In experiments on MgYCo4 (F-43m), the ordered moment is 1 μB (for Co, spontaneous magnetization per Co atom). According to r2SCAN+rVV10, cubic MgYCo₄ (No. 216) has a N(E) within ~0.2 eV of E_F of 1.042 states/eV per atom, an electron spin polarization in an energy window around E_F of -63.15 % and a max. atomic spin moment m_s of 1.691 Bohr magnetons. Experimentally, FeAs2 (Pnnm) has a volume of 15.23 Å³/atom (diffraction). According to DFT (LDA), orthorhombic FeAs₂ (No. 58) has a cell volume per atom of 14 A^3/atom. At the PBEsol+U level, ZnCdO2 (P4/mmm) shows a frequency of the lowest Γ-point optical mode (negative values denote imaginary frequencies) of -169.7 cm⁻¹. At the PET-OMat-S (machine-learned potential) level, TiSn3S7Se (R3m) shows a C44 of 23.16 GPa, a ν_H of 0.244, a longitudinal wave velocity of the polycrystalline aggregate of 4.073 km/s, a transverse sound velocity v_t of the polycrystalline aggregate of 2.371 km/s and a θ_D from elastic constants of 272.1 K. At the DFT-PBEsol level, triclinic CsSiS₃ (No. 2) (+1.5% uniaxial strain along [100], other dimensions held) shows a computed lowest direct band-gap energy E_dir of 2.456 eV. At the revTPSS level, cubic TiAu₂Zn (No. 225) shows a N(E) within ~0.2 eV of E_F of 0.526 states/eV per atom and a Fermi velocity averaged over the Fermi surface of 4.911 10⁵ m/s. Measurements on In0.5Al0.5P (zincblende random alloy, F-43m) find a smallest direct gap of 2.6 eV (film, low-temperature optical absorption). According to M08-SO, InAlP2 (P3m1) (-2.25% uniaxial strain along [0001], other dimensions held) has a computed lowest direct band-gap energy E_dir of 4.375 eV. According to DFT-PBEsol, tetragonal RuSn₂ (No. 140) (-1.6% biaxial strain in the (100) plane) (remark: without LO-TO splitting) has a highest optical phonon frequency at Γ of 248 cm⁻¹. At the rVV10 level, triclinic AuGaTe₂ (No. 1) shows a cell volume per atom of 30 A^3/atom. At the DFT (LDA) level, orthorhombic PbCd₄Te₄Se (No. 44) shows a directional harmonic mean hole mass ⟨1/m_h*⟩⁻¹ of 1.998 m₀. According to PET-OMat-S (machine-learned potential), tetragonal Pb₄CdS₃Se₂ (No. 107) has a cell volume per atom of 27 A^3/atom. According to DFT-r2SCAN, K2HgSnSe4 (I-42m) (at 1 GPa) has an ε(0) of 11.